barium tellurate (P2₁/c, No. 14), selenium substitutional on oxygen (site 3 of 4), 1 out of 32; DFT-HSE06; computed widest gap near the Fermi level: 3.620 eV; computed gap between filled and empty levels: 3.620 eV
HgTe (P3221); TASK; computed widest gap near the Fermi level: 1.376 eV; computed gap between filled and empty levels: 1.376 eV; vs lab value: HgTe (F-43m): band gap 0.0 eV (300 K)
K₅AuO₂Te (P4/mmm, No. 123), platinum substitutional on gold, 1 out of 4; DFT-HSE06 (remark: doubtful); computed widest gap near the Fermi level: 1.808 eV
stannic sulfide (Fd3̄m, No. 227), magnesium substitutional on tin, 25% Mg-doped; DFT-HSE06; computed widest gap near the Fermi level: 1.755 eV; computed gap between filled and empty levels: 0.000 eV; vs lab value: undoped SnS2 (2H polytype, hexagonal layered, P-3m1): band gap 2.25 eV (single crystal, 300 K, FTIR optical absorption)
RuAsP (P2/m, No. 10), antimony substitutional on arsenic, 1 out of 8; DFT-HSE06; computed widest gap near the Fermi level: 0.589 eV; computed gap between filled and empty levels: 0.589 eV; vs lab value: undoped RuAsP (phase not stated): optical gap 0.8 eV (298 K, approximate, sintered powder, diffuse reflectance)
indium gallium zinc oxide (R3m, No. 160), lead substitutional on indium, 1 out of 4; PBE0 (remark: doubtful: differences from other cells or methods may come from unequal k-meshes, smearings or other settings); computed widest gap near the Fermi level: 1.411 eV; vs lab value: undoped InGaZnO4 (phase not stated): band gap 3.4 eV
ordered Sn₀.₅Ge₀.₅S₀.₁₂₅Se₀.₈₇₅ (Pm, No. 6), neutral antisite sulfur on the selenium sublattice (site 5 of 5), 32-site supercell; DD-r2SCANH; computed widest gap near the Fermi level: 1.153 eV; computed gap between filled and empty levels: 1.153 eV
AgSe₂NbO₇ (Cmcm, No. 63), tellurium substitutional on selenium, 1 out of 8; vdW-DF-cx; computed widest gap near the Fermi level: 1.564 eV; computed gap between filled and empty levels: 1.564 eV; vs lab value: undoped AgSe2NbO7 (Cmcm): band gap 3.12 eV (powder, 295 K, diffuse reflectance)
ordered Mg₀.₅Cd₀.₅S₀.₇₅Se₀.₂₅ (P3m1, No. 156), mercury substitutional on cadmium (next to 1 S and 3 Se), 1 out of 8; r2SCAN+D3(BJ); computed widest gap near the Fermi level: 1.698 eV; computed gap between filled and empty levels: 1.698 eV
ordered Rb₀.₅K₀.₅PbAs (P3m1, No. 156), neutral lithium interstitial, 24-site supercell; DFT-r2SCAN; computed widest gap near the Fermi level: 0.505 eV; computed gap between filled and empty levels: 0.000 eV
ordered Sn₀.₀₆₂₅Ge₀.₉₃₇₅ (Cm, No. 8), neutral lithium interstitial, 48-site supercell; DFT-HSE06; computed widest gap near the Fermi level: 0.219 eV; computed gap between filled and empty levels: 0.000 eV
ordered Cd₀.₇₅Zn₀.₂₅Se₀.₅Te₀.₅ (Pmm2, No. 25), neutral cadmium vacancy (site 3 of 3), 32-site supercell; DFT-r2SCAN; computed widest gap near the Fermi level: 0.802 eV; computed gap between filled and empty levels: 0.802 eV